Calculated properties

Task: estimate the PET-OMAD-S (machine-learned potential) result for Na6SiTe (Pmmm).
Answer: min. optical phonon freq. at Γ (imag. as negative) -57.99 cm-1

Task: estimate the GGA-PBEsol result for IrAgCu4 (Pm).
Answer: density ρ 12.04 g/cm³, mean nearest-neighbour (NN) spacing 2.547 Å, a-axis length 4.449 Å, cell parameter along the b axis 2.677 Å, c 6.441 Å and lattice angle β of the conventional cell 94.89 degrees

Task: estimate the GGA-PBE result for Cr₂WMoN₄ (Cm).
Answer: calculated energy gap 0.00 eV

Task: estimate the SevenNet-0 (machine-learned potential) result for BeMg3Hg3Te7 (R3m).
Answer: volume 33.5 Å³/atom

Q: What does GFN1-xTB (tight binding) give for rutile titanium dioxide?
A: The volume is 9.3 Å³/atom.
In experiments on it, the volume is 10.38 Å³/atom (diffraction).

Task: estimate the GGA-PBE result for HfSi₅N₈ (I4̄) (lattice parameters set to HfGe₅N₈ values).
Answer: electron effective mass m* 0.33 m_e

Task: estimate the r²SCAN+D3(BJ) result for AgAsSe2 (R-3m) (at 2 GPa).
Answer: density of electronic states g(E) within roughly 0.2 eV on either side of the Fermi level 0.074 states/eV per atom

Task: estimate the PET-OMat-S (machine-learned potential) result for Ti₂SnO₆ (C2) (under biaxial strain of +2% in the (001) plane).
Answer: volume 20.8 Å³/atom

Task: estimate the GGA-PBE result for PbTi₂SiO₆ (P4/mmm).
Answer: density ρ 5.904 g/cm³, mean nearest-neighbour (NN) spacing 2.102 Å, a-axis length 3.918 Å, c 7.822 Å and ⟨d_NN⟩ (Si site, 12-fold coordination) 2.729 Å

Q: What does rigid-ion Morse (force field) give for strontium stannate (SrSnO₃) (Imma) (under biaxial strain of -1.5% in the (001) plane)?
A: The min. optical phonon freq. at Γ (imag. as negative) is 52.15 cm-1.

Q: What does GGA-PBE give for WNbCN (Pmm2)?
A: The volume is 10.8 Å³/atom.

Task: estimate the GGA-PBEsol result for TiGe (F4̄3m).
Answer: density ρ 4.185 g/cm³, mean nearest-neighbour (NN) spacing 2.495 Å, a-axis length 5.761 Å and ⟨d_NN⟩ (Ti site, 4-fold coordination) 2.495 Å
When TiGe (orthorhombic, Pmm2) is measured, the density is 5.86 g/cm³.